* MgZn2Ga2 [I4/mmm, tetragonal]: r²SCAN atomic volume 17.4 A^3/atom
* SrHf2F10 [C2/c]: r²SCAN atomic volume 14.6 A^3/atom
* CuPaS3 [Cmcm, orthorhombic]: r²SCAN atomic volume 20.1 A^3/atom
* NaSrFe2Cl8 [C2/m, monoclinic]: r2SCAN+U+rVV10 atomic volume 27.3 A^3/atom
* CeIrSi3 [I4mm, tetragonal]: r²SCAN atomic volume 17.6 A^3/atom
* MgCl2·4H2O [Pbcn, orthorhombic]: r2SCAN+rVV10 atomic volume 10.5 A^3/atom [lab value: volume = 11.25 Å³/atom (200 K, diffraction)]
* Ba6Tc2ON6 [R-3]: r²SCAN atomic volume 22.0 A^3/atom
* La2RhSn6 [Amm2, orthorhombic]: r²SCAN atomic volume 27.4 A^3/atom
* K2Na(O2)2 [Ibam, orthorhombic]: r²SCAN atomic volume 15.0 A^3/atom
* K6Co2O7 [P21/c, monoclinic]: r2SCAN+U atomic volume 18.1 A^3/atom
* SrHf2F11 [Ibam, orthorhombic]: r²SCAN atomic volume 16.1 A^3/atom
* SrCa2Pd8Pt [R-3m, rhombohedral]: r²SCAN atomic volume 18.6 A^3/atom